We ran r2SCAN meta-GGA on Sr3CuZn3 (C2/m, #12) and found that its atomic volume is 27.4 A^3/atom.

When dolomite-type BaTi(BO3)2 is calculated with HSE06 hybrid DFT, the atomic volume is 12.1 A^3/atom. Experimentally, it has a volume of 11.92 Å³/atom (diffraction).

We ran HSE06 hybrid DFT on Ba4Hf3O10 (I4/mmm, #139) and found that its atomic volume is 15.4 A^3/atom.

We ran r2SCAN meta-GGA on Ba12MgAu7 (R-3) and found that its atomic volume is 43.4 A^3/atom.

When Zr3ON (R-3, #148) is calculated with r2SCAN meta-GGA, the atomic volume is 14.4 A^3/atom.

When Ti2BeB3 (Pmm2) is calculated with r2SCAN meta-GGA, the atomic volume is 9.1 A^3/atom.

When ZrPt2Cu (P4/mmm, #123) is calculated with r2SCAN meta-GGA, the atomic volume is 15.7 A^3/atom.

We ran r2SCAN meta-GGA on PtPb2 (I4/mcm) and found that its atomic volume is 23.9 A^3/atom.

We ran r2SCAN meta-GGA on PaMnSi (Pnma, #62) and found that its atomic volume is 18.0 A^3/atom.

When Th3RuTe2 (Cmcm, #63) is calculated with r2SCAN+rVV10, the atomic volume is 27.4 A^3/atom.

When CoAl7Si8O28 (P1, #1) is calculated with r2SCAN meta-GGA, the atomic volume is 10.6 A^3/atom.

When orthorhombic Bi2SiO5 (Cmc21, #36) is calculated with r2SCAN+D4, the atomic volume is 13.8 A^3/atom.